Simulation summary

As measured, K2ZnF4 (I4/mmm) has a = 4.056, c = 13.11 Å (298 K, powder X-ray diffraction).
Q: What does DFT-HSE06 give for K2NiF4-type K2ZnF4?
A: The cell parameter a is 4.087 Å, the c lattice constant is 13.14 Å, the density ρ is 3.321 g/cm3, the mean distance to the closest neighbouring atom is 2.204 Å and the shortest nearest-neighbor distance is 2.025 Å.

Q: What does DFT-r2SCAN give for the point defect Zn_Sn in WNi9Sn2 (P4/mmm, no. 123) (1 in 8)?
A: The cell parameter a is 3.647 Å, the c lattice constant is 10.93 Å, the ⟨d⟩ from the doped site to its 12 NNs is 2.554 Å and the volumetric strain based on volume per atom is -1.124 %.